Calculated properties

| Compound | Symmetry | Case | experimental value | Theory | Volume [Å³ per atom] |
|---|---|---|---|---|---|
| β-germanium telluride | - | - | volume = 27.16 Å³/atom (diffraction) | rVV10 | 28 |
| NaNbO2 | R3m | - | NaNbO2 (P63/mmc): volume = 11.01 Å³/atom (diffraction) | vdW-DF-cx | 11 |
| AlN$_2$V$_4$Zn | #187 | - | - | DFT-r2SCAN | 11 |
| Ra2SrCaBr8 | C2/m | +2% uniaxial strain along [010] | - | PET-MAD-S 1.6 (machine-learned potential) | 37 |
| CoFeSiTi | #216 | - | - | DFT-r2SCAN | 11 |
| CdMg$_2$O$_4$Zn | #166 | under an applied pressure of 5 GPa | - | DFT-PBEsol | 10 |
| Pd$_3$S$_3$Se$_2$Te | #8 | - | - | DFT-PBEsol | 18 |
| MgTi2Zr | P4mm | - | - | r2SCAN-L | 20 |
| Cd$_4$S$_6$SeZn$_3$ | #160 | biaxial ε$_∥$ = -0.5%, (0001) plane | - | Stillinger-Weber (force field) | 23 |
| HfCoGe2 | P4/nmm | +4.5% biaxial strain in the (110) plane | - | PET-OMat-S (machine-learned potential) | 17 |
| rhombohedral thallium tin triiodide | R3̄, #148 | - | - | r2SCAN+rVV10 | 44 |
| Sc4As3S | Cmmm | - | - | DFT-HSE06 | 20 |
| AlGa$_2$N$_2$P | #44 | - | - | WC | 14 |
| MgY$_3$ | #221 | - | - | PET-OMat-S (machine-learned potential) | 30 |
| As$_2$Cd$_2$CsNa | #164 | - | - | DFT-PBEsol | 27 |
| AsMgRu | #189 | - | - | DFT-r2SCAN | 16 |
| Ta2W | I4/mmm | - | - | DFT-r2SCAN | 17 |
| Mg2SnGeSe6 | R3 | - | - | DFT-r2SCAN | 24 |
| InAlTe2 | R-3m | - | - | MACE-MPA-0 (machine-learned potential) | 29 |
| Ag$_2$La$_2$O$_5$ | #12 | biaxial ε$_∥$ = -1.5%, (100) plane | - | SevenNet-l3i5 (machine-learned potential) | 15 |
| InOSr$_3$ | #221 | biaxial ε$_∥$ = +1%, (001) plane | - | rev-vdW-DF2 | 28 |
| TiVC2 | P4/mmm | - | - | DFT-PBEsol | 9 |
| HfTiSi2O8 | C222 | - | - | DFT-r2SCAN | 11 |
| Cs2MgCl4 | I4/mmm | - | Cs2MgCl4 (Pnma): volume = 34.72 Å³/atom (diffraction) | DFT-HSE06 | 32 |
| AgCuGa$_4$ | #123 | - | - | DFT-HSE06 | 18 |
| HI$_2$Na | #140 | - | - | SevenNet-0 (machine-learned potential) | 31 |
| TiAgF6 | P-1 | - | volume = 14.10 Å³/atom (diffraction) | DFT-r2SCAN | 14 |
| Au$_3$Fe$_6$Ir$_2$Rh | #12 | - | - | DFT-HSE06 | 14 |
| low-cristobalite aluminum phosphate | - | - | AlPO4 (P3121): volume = 12.89 Å³/atom (diffraction) | PET-OMAD-S (machine-learned potential) | 15 |
| HfIr$_2$ | #65 | - | - | MACE-MPA-0 (machine-learned potential) | 16 |
| Al$_2$As$_2$Ba | #166 | - | - | DFT-PBEsol | 26 |
| MgSe$_2$Sn | #166 | under an applied pressure of 2 GPa | - | HISS | 23 |